Q: What does r2SCAN0 give for AlAsO3 [#148]?
A: The net moment is 0.00 μB per atom.

Q: What does r2SCAN+rVV10 give for the (0001) surface of AlSiTe [R-3m]?
A: The surface energy is 0.12 J/m².

Q: What does r2SCANh give for Pr2SiO4(CN2) [#2] (remark: 4f moments left out)?
A: The net moment is 0.00 μB per atom.

Task: estimate the phonons alone in PBEsol, at 300 K result for Mo3Si4 [#139].
Answer: mean free path of electrons at 300 K 11.1 nm

In experiments on YAlO3 (P63/mmc), the volume is 12.34 Å³/atom (diffraction).
Q: What does r2SCAN, at 300 K with vibrations give for YAlO3 perovskite?
A: The volume at 300 K with vibrations by r2SCAN is 10.29 Å³ per atom.

Task: estimate the r2SCAN meta-GGA result for the (0001) surface plane of rhombohedral PbNb2O6 [#160] (remark: may be polar).
Answer: surface energy 0.88 J/m²

Q: What does HSE06+D3 give for 3R-ZrCl2?
A: The calculated band gap is 1.38 eV.

Q: What does r2SCAN, for the best-conducting or the mean polarisation give for Hf6NiAl2 [P-62m] (remark: above a zero of ε1 at 1.72 eV that is too damped to count)?
A: The energy of the lowest plasmon for the best-conducting or the mean polarisation is 16.66 eV.